Computed values

MgZrCu (P4/nmm) by AM05 -> mean atomic volume 18.1 Å³/atom
CaPtCu2 (R3m) by r2SCAN+rVV10 -> formation energy -0.35 eV atom⁻¹
ordered Sn<sub>0.125</sub>Ge<sub>0.125</sub>Si<sub>0.75</sub> (Pmm2), 4 GPa by GFN1-xTB (tight binding) -> mean atomic volume 22.3 Å³/atom
2H-GaCuO<sub>2</sub> (P6<sub>3</sub>/mmc) by PBEsol (remark: without LO-TO splitting) -> highest-frequency Γ mode without LO–TO splitting 750 cm-1; vs experiment: GaCuO2 (rhombohedral delafossite, R-3m): highest zone-centre phonon = 729 cm⁻¹ (Raman spectroscopy)
ordered CdS<sub>0.4</sub>Se<sub>0.6</sub> (R3m) by optB88-vdW -> calculated energy gap 0.47 eV
4H-SiC, (11-20) plane strained biaxially by -1% by DD-r2SCANH -> calculated E<sub>g</sub>^dir 4.694 eV; vs experiment: unstrained SiC (3C, F-43m): smallest direct gap = 6.0 eV (298 K)
Zn<sub>4</sub>Au<sub>4</sub>MgLiBa<sub>2</sub> (C2/m) by PBEsol -> density of electronic states g(E) within roughly 0.4 eV on either side of the Fermi level 0.443 states/eV per atom, shear modulus (VRH average) 21.00 GPa, Young's modulus E in the Hill approximation 56.36 GPa, Poisson's ratio from the Hill-averaged bulk and shear moduli 0.342, aggregate compressional wave velocity V<sub>P</sub> 3.173 km s⁻¹, S-wave velocity of the polycrystalline material 1.554 km s⁻¹
Ca4Bi2O (I4/mmm), +1.5% shear strain between [100] and [001] by PBEsol (remark: without LO-TO splitting) -> highest-frequency Γ mode without LO–TO splitting 313 cm-1
Y<sub>3</sub>Ca (P-6m2) by SCAN -> mean atomic volume 35.0 Å³/atom
CuLiO (I4/mmm) by r2SCAN (remark: without LO-TO splitting) -> highest-frequency Γ mode without LO–TO splitting 627 cm-1
Y2Ir3Cu (R-3m) by PBEsol -> density of electronic states g(E) within roughly 0.2 eV on either side of the Fermi level 0.745 states/eV per atom, shear modulus (VRH average) 73.59 GPa, Young's modulus E in the Hill approximation 195.2 GPa, C11 311.4 GPa, C12 149.2 GPa, C13 119.5 GPa
Ni<sub>6</sub>Ge<sub>2</sub>Si (P-62m) by MACE-MPA-0 (machine-learned potential) (remark: without LO-TO splitting) -> highest-frequency Γ mode without LO–TO splitting 366 cm-1
Zn6S5Se (C222) by PBEsol -> mean atomic volume 19.7 Å³/atom
Ti<sub>3</sub>Si<sub>4</sub>C<sub>7</sub> (R3m), (10-10) plane strained biaxially by +1% by r2SCAN -> calculated E<sub>g</sub>^dir 1.447 eV
wurtzite CdS (P63mc) by LDA -> mean atomic volume 24.1 Å³/atom; vs experiment: volume = 25.12 Å³/atom (diffraction)
Mg<sub>3</sub>Cd<sub>3</sub>S<sub>5</sub>Te (P3m1) by revPBE0 -> mean atomic volume 25.9 Å³/atom